First-principles data

Crystal; Space group; Case; Functional; Remark; Result; experimental value
ordered Sc0.75Al0.25N(11-20); R-3m, #166; d_slab = 7.7 Å; r2SCAN meta-GGA; -; ionisation energy 3.44 eV; -
ordered Ge0.5Si2.5N4; Pm, #6; neutral Si self-interstitial, 28 atoms/cell; PBEsol0; -; "computed widest gap in the density of states around EF 3.496 eV; computed HOMO-LUMO energy gap ΔEHL 0.118 eV"; -
α-TeO2; P41212; neutral O interstitial, 24-atom cell, O-rich; r2SCAN meta-GGA; doubtful: it includes the strain energy of another functional's geometry; formation enthalpy 0.97 eV; -
platinum disulphide; P-3m1, #164; atomically thin sheet, 4 monolayers; PBE+D3(BJ); -; ionisation energy 5.30 eV; -
Ti2GeSi3; C2221; (110) surface, 17.9 Å film; DFT (PBE); doubtful: it includes the strain energy of another functional's geometry; surface energy γ 1.63 J/m2; -
Rh3Hf3Si2Ge; P-6, #174; -; DFT (PBE); -; density of electronic states g(E) within roughly 0.4 eV on either side of the Fermi level 0.598 states/eV per atom; -
cassiterite (tin(IV) oxide); -; -; DFT (PBE); -; mean atomic volume 12.5 A^3/atom; volume 11.92 Å³/atom (diffraction)
TaSiC2; R3m, #160; -; optB88-vdW; -; "density of electronic states g(E) within roughly 0.2 eV on either side of the Fermi level 0.380 states/eV per atom; mean Fermi velocity ⟨vF⟩ 3.711 10⁵ m/s"; -
GaCa2Sb; Amm2, #38; -; DFT (PBEsol); -; "density of electronic states g(E) within roughly 0.2 eV on either side of the Fermi level 0.659 states/eV per atom; mean Fermi velocity ⟨vF⟩ 3.465 10⁵ m/s"; -
B4 magnesium monosulfide(10-10); -; d_slab = 10.5 Å; LAK; -; computed lowest direct bandgap 4.005 eV; -
Bi3SbSe3Te3; Pm, #6; atomically thin sheet, 1-layer slab; PBEsol+D3(BJ); -; ionisation energy 5.29 eV; -
vanadium oxymonochloride; Pmmn, #59; atomically thin sheet, 1-layer slab; DFT-LDA; -; "density of electronic states g(E) within roughly 0.2 eV on either side of the Fermi level 0.907 states/eV per atom; spin polarization P close to the Fermi level 100 %; largest single-site spin moment (m_max) 1.482 μB"; -
ordered GeS0.5Se0.5; P2_1/m, #11; atomically thin sheet, 2 monolayers; rev-vdW-DF2; -; "nearest-neighbor distance averaged over all atoms 2.478 Å; vertical height h between the lowest and highest atoms 8.170 Å; average spacing between neighboring layers 5.477 Å"; -
Al3Ga2InAs4P2; P1, #1; -; PET-OMAD-S (machine-learned potential); -; formation energy per atom -0.37 eV atom⁻¹; -
ordered In0.25Ga0.75As; P-4m2, #115; neutral Ga-site vacancy (site 2 of 2), 32 atoms/cell; DFT-LDA; -; "mean radial shift ⟨Δr⟩ of the defect's first neighbours (negative if inward) -0.285 Å; largest host-atom relaxation distance 0.297 Å"; -
CrAgSeTe; R3m, #160; -; PET-OMat-S (machine-learned potential); -; B0 55 GPa; -
CoMn(11-20); P-6m2, #187; d_slab = 7.3 Å; DFT-LDA; doubtful; density of electronic states g(E) within roughly 0.2 eV on either side of the Fermi level 2.007 states/eV per atom; -
TaNb2V3N6; P-6; -; DFT (PBE); doubtful: it includes the strain energy of another functional's geometry; mixing enthalpy with respect to P-6 TaVN2 and P-6 NbVN2 5.867 meV per atom; -
W3S4Se2; P3m1; -; PBE+D3(BJ); -; "unit-cell edge length a 3.199 Å; unit-cell edge length c 18.47 Å"; -
Pd3W3Si2Ge; P-6, #174; -; DFT-LDA; -; formation energy per atom -0.16 eV atom⁻¹; -
Zr3GeO8; Cmmm, #65; neutral H interstitial, relative to the pure elements, supercell of 24 atoms; r2SCAN meta-GGA; -; formation enthalpy 1.16 eV; -
α-germanium(II) telluride(11-20); -; d_slab = 16.6 Å; DFT (PBEsol); -; ionisation energy 4.69 eV; -
TaTiSi4; F222, #22; neutral Si-site vacancy (14-fold site), relative to the pure elements, supercell of 36 atoms; PET-OMat-S (machine-learned potential); -; formation enthalpy 1.93 eV; -
ordered In0.6Ga0.4Sb; C2, #5; -; DFT (PBEsol); -; lowest Γ-point phonon frequency excluding acoustic modes (imaginary reported as negative) 51.23 cm⁻¹; -